DFT results

formula  space group  system  functional  remark  result  experiment
monoclinic ZnWO$_{4}$(0 0 1)  -  slab thickness = 5.0 Å  GGA-PBE  -  calculated lowest direct bandgap 3.840 eV  -
Te  C2  -  GGA-PBEsol  -  calculated electronic band gap 0.00 eV  Te (trigonal): band gap = 0.33 eV (300 K, direct)
W$_{2}$Mo$_{2}$SeTe$_{7}$  Pm  V$_{W}^{0}$ defect (next to 2 Se, 4 Te and 2 W), cell size N$_{atoms}$ = 24  rVV10  -  DOS near E$_{F}$ (about ±0.4 eV) 0.520 states/eV per atom  -
BeBrCl  Ima2  -  DFT-LDA  doubtful: it includes the strain energy of another functional's geometry  energy of mixing ΔE$_{mix}$ (reference states: BeCl$_{2}$ and BeBr$_{2}$, both in space group Ibam) 1.951 meV/atom  -
3C-SiC  F$\bar{4}$3m  He$_{i}^{0}$ defect, supercell of 54 atoms, under silicon-rich conditions  DFT-LDA  doubtful: it includes the strain energy of another functional's geometry  E$_{f}$ 2.51 eV  -
GaAl$_{2}$As$_{2}$P(0 1 0)  Cm  slab thickness = 6.0 Å  HSE06@PBE  -  calculated lowest direct bandgap 1.338 eV  -
SnGeBi4Se4Te4  -  neutral Se vacancy (site 1 of 4) in a sheet, 28-atom cell  r²SCAN  doubtful  ionization potential (IP) 4.96 eV  -
MgZnSnO$_{4}$  Imma  -  GGA-PBEsol  -  ΔH$_{f}$ -1.90 eV/atom  -
Si  -  H$_{i}^{0}$ defect, 32-atom supercell, referenced to the pure elements  SevenNet-l3i5 (machine-learned potential)  -  E$_{f}$ 0.95 eV  -
chalcopyrite MgSiAs$_{2}$(1 1 0)  -  slab thickness = 6.3 Å  HSE06@PBE  -  calculated electronic band gap 0.94 eV  bulk MgSiAs2 (I-42d): band gap = 1.83 eV
GeAsSe  -  Ga$_{Ge}$ defect (site 1 of 2) in a sheet, 25% Ga doping  r²SCAN  -  calculated maximum bandgap in the neighbourhood of the Fermi energy 1.998 eV; calculated ε(lowest unoccupied) − ε(highest occupied) 0.058 eV  -
WIrO$_{4}$  P$\bar{4}$2$_{1}$m  Nb$_{W}$ defect, 25% Nb doping  PW91  -  DOS near E$_{F}$ (about ±0.4 eV) 0.404 states/eV per atom  -